| Compound | Space group | System | Method | Result | observed |
|---|---|---|---|---|---|
| CuAl2-type CuIn<sub>2</sub> | I4/mcm | - | PET-OMat-S (machine-learned potential) | volume 20.4 Å³ per atom | - |
| CuGaTeSe | Cc | - | r2SCANh | theoretical band gap E<sub>g</sub> 1.21 eV | CuGaTeSe (I-42d): band gap 1.5 eV (film, optical transmittance and reflectance) |
| AuBr3 | R-3m | - | PBEsol | average DOS within approximately ±0.2 eV of the Fermi level 0.447 states/eV per atom; average Fermi velocity 2.436 10⁵ m/s | - |
| Pt2CuAl | P4/mmm | - | AM05 | volume 13.5 Å³ per atom | - |
| KSnAlF<sub>6</sub> | P1 | - | PBEsol | effective mass of electrons 0.74 m_e | - |
| MgVI<sub>4</sub> | R-3m | +3.6% strain along the [11-20] axis, no transverse cell relaxation | r2SCAN+D3(BJ) | magnetic moment 0.50 Bohr magnetons per atom | - |
| Rb<sub>6</sub>ICl<sub>5</sub> | P-62m | - | r2SCAN+rVV10 | formation energy -2.18 eV atom⁻¹ | - |
| Cd<sub>4</sub>SnSiO<sub>8</sub> | I-4 | - | MACE-MPA-0 (machine-learned potential) | elastic stiffness c44 23.98 GPa; ν (Hill average) 0.398 | - |